Zn8AlGa intermetallic in C2/m; PBEsol; V/N: 14.7 Å³/atom
K2NiF4-type ZrBa2O4; PBEsol; V/N: 16.6 Å³/atom; vs measured: volume = 17.16 Å³/atom (diffraction)
SrAuP (strontium gold phosphide) in P-6m2; PBEsol; V/N: 22.6 Å³/atom
Ga5As2Sb3 in I-4m2; r²SCAN+rVV10; V/N: 26.0 Å³/atom
PtPd6Au2 in C2/m; EAM (force field); V/N: 15.2 Å³/atom
SnGe4Si in Cm; SevenNet-l3i5 (machine-learned potential); V/N: 24.8 Å³/atom
TlCl2Br in Cm; PET-OMat-S+D3(BJ) (machine-learned potential); V/N: 30.1 Å³/atom
Ag2BrI in P63mc; rev-vdW-DF2; V/N: 29.6 Å³/atom
CaRuGa2 intermetallic in R-3m; PET-MAD-S 1.6 (machine-learned potential); V/N: 20.1 Å³/atom
Hg2MgSTeSe in P1; r²SCAN; V/N: 29.1 Å³/atom
BaAg2Zn2 intermetallic in Fmmm; r²SCAN; V/N: 23.1 Å³/atom
post-perovskite IrCaO3; MACE-MPA-0 (machine-learned potential); V/N: 11.6 Å³/atom; vs measured: volume = 11.34 Å³/atom (298 K, diffraction)
Cd3S2Se in P63mc; Stillinger-Weber (force field); V/N: 25.8 Å³/atom
NiHfAs2 in Pnma; r²SCAN; V/N: 16.6 Å³/atom
Ta2Ni3PdAu2 in C222; r²SCAN; V/N: 14.3 Å³/atom
Cu2Te (copper telluride) in Cmcm; rVV10; V/N: 20.3 Å³/atom
CoFe intermetallic in R-3m; PBEsol; V/N: 10.9 Å³/atom; vs measured: CoFe (Pm-3m): volume = 11.66 Å³/atom (diffraction)
TiInSn intermetallic in P21/m; r²SCAN; V/N: 20.7 Å³/atom
Ti3V2C5 (titanium vanadium carbide) in C2/m; GFN1-xTB (tight binding); V/N: 9.1 Å³/atom
A15 Nb3Al in Pm-3n; HSE06; V/N: 17.2 Å³/atom
Hg2CdSeO6 in P-1; MACE-MPA-0+D3(BJ) (machine-learned potential); V/N: 16.0 Å³/atom; vs measured: volume = 15.30 Å³/atom (diffraction)
Na3LiO4 (sodium lithium oxide) in Amm2; r²SCAN; V/N: 13.3 Å³/atom
Zr3NbC2N2 in R-3m; MACE-MPA-0 (machine-learned potential); V/N: 12.2 Å³/atom
Ca2Zn7Cu5Ge4 (calcium zinc copper germanide) in Fmm2; r²SCAN; V/N: 15.9 Å³/atom